First-principles data

* epsilon-Bi$_{2}$O$_{3}$ in Pccn, biaxially strained by -3% in the (100) plane: DFT (LDA) V/N 16.5 Å3/atom [measured: unstrained Bi2O3 (Pccn): volume = 17.62 Å³/atom (293 K, diffraction)]
* CoMg in Pm$\bar{3}$m: DFT-HSE06 (remark: doubtful) V/N 16.8 Å3/atom [measured: CoMg (Fd-3m): volume = 15.57 Å³/atom (diffraction)]
* Sc$_{6}$YN$_{7}$ in I4/mmm: r²SCAN+SOC V/N 11.9 Å3/atom
* Li$_{5}$InO$_{4}$ in P2/m: TPSS V/N 9.3 Å3/atom